Calculated properties

rhombohedral Ti2CN (space group No. 166), (10-10) slab, 5.2 Å thin film by DFT-PBEsol (remark: doubtful: it includes the strain energy of another functional's geometry) -> surface energy 3.83 J m⁻²
tetragonal AlGaP2 (space group No. 115), neutral V_P center, supercell of 32 atoms by PBE+D3 (remark: doubtful) -> net spin magnetisation per cell 0.478 μ_B, largest on-site spin moment 0.126 μ_B
monoclinic thorium tritelluride (ThTe3) (space group No. 11) by r2SCAN+rVV10 (remark: doubtful: it includes the strain energy of another functional's geometry) -> formation energy -1.14 eV/atom
rhombohedral Zr4CN3 (space group No. 166), neutral V_C center, 32-atom simulation cell, with respect to the elemental phases by DFT (LDA) (remark: doubtful: it includes the strain energy of another functional's geometry) -> defect formation energy 1.75 eV
trigonal Ga2InPAs2 (space group No. 156), Mg_Ga center (next to 1 As and 3 P), 1 out of 8 by PET-OMat-S (machine-learned potential) -> substitutional energy -0.21 eV
NbWS2Te2, Ta substituting for Nb in a sheet, 25% Ta by DFT-PBEsol (remark: doubtful) -> work function φ 4.85 eV
CdHgSTe (space group P3m1), (11-20) surface, 8.7 Å film by LAK -> E_vac − E_VBM 5.68 eV
B11 CuTi, (001) slab, 11.7 Å thin film by DFT-PBEsol -> average DOS within approximately ±0.2 eV of the Fermi level 1.091 states/eV per atom
chalcopyrite silver thioaluminate, Cu_Ag center, 1 out of 8 by LAK -> calculated widest band gap in the vicinity of the Fermi level 2.563 eV, calculated HOMO-LUMO gap 2.563 eV; vs experiment: undoped AgAlS2 (I-42d): band gap 3.13 eV (single crystal, room-temperature gap)
tetradymite-type Sb2SeTe2, 2D form, 2L by r2SCAN+D3(BJ) -> electron affinity χ 4.27 eV
InGaO2 (space group P3m1), sheet, 4 layers by PBE+D3(BJ) -> ⟨dNN⟩ 1.983 Å, separation of the outermost nuclei along the surface normal 25.61 Å, average layer-to-layer distance 7.253 Å
rhombohedral Ga2BiYO6 (space group No. 146), neutral O_i center, supercell of 30 atoms by HSE06@PBE -> calculated widest band gap in the vicinity of the Fermi level 4.270 eV, calculated HOMO-LUMO gap 4.270 eV
Cd2SeTe (space group P3m1), (11-20) surface, 6.8 Å film by MS2 -> calculated lowest direct bandgap 1.915 eV
PtPdGeSi (space group Pmn21), (100) surface, 3.6 Å film by optB88-vdW -> calculated VBM–CBM gap 0.00 eV
BiSbSTe2 (space group C2/m) by PET-OMAD-S+D3(BJ) (machine-learned potential) -> formation energy -0.21 eV/atom
beta′-molybdic anhydride (space group No. 14), N_O center (site 6 of 6), 1 out of 24 by DFT-PBEsol -> substitutional energy 4.69 eV
LuPd3 (space group Pm-3m), Ti substituting for Lu, 25% Ti by DFT (LDA) (remark: doubtful) -> average DOS within approximately ±0.4 eV of the Fermi level 0.428 states/eV per atom
Ga6TeSe5, 2D form by DFT-PBE -> mixing energy relative to isostructural GaTe and GaSe sheets 5.663 meV atom⁻¹
tetragonal SnSiO4 (space group No. 113), (100) slab, 4.5 Å thin film by DFT-PBEsol -> E_vac − E_VBM 7.98 eV
HfNb5N6 (space group P-6m2), C substituting for N (site 2 of 3), 16.7% C by DFT-r2SCAN -> average DOS within approximately ±0.4 eV of the Fermi level 0.252 states/eV per atom
orthorhombic GaIn4P2As3 (space group No. 44) by DFT-PBE -> atomic volume 27.1 Å³ per atom
tetragonal aluminium orthophosphate (AlPO4) (space group No. 82) by HSE06@PBE -> calculated VBM–CBM gap 7.56 eV; vs experiment: AlPO4 (phase not stated): optical gap 8.1 eV
tetragonal Ti5Se4 (space group No. 87) by DFT-PBEsol -> average DOS within approximately ±0.4 eV of the Fermi level 0.745 states/eV per atom
monoclinic AlIn4As5 (space group No. 8), neutral V_In center (site 2 of 4), supercell of 30 atoms by DFT-r2SCAN (remark: doubtful: the moment doesn't fit the electron count, so bands are partly filled on this k-mesh) -> net spin magnetisation per cell 0.671 μ_B, largest on-site spin moment 0.113 μ_B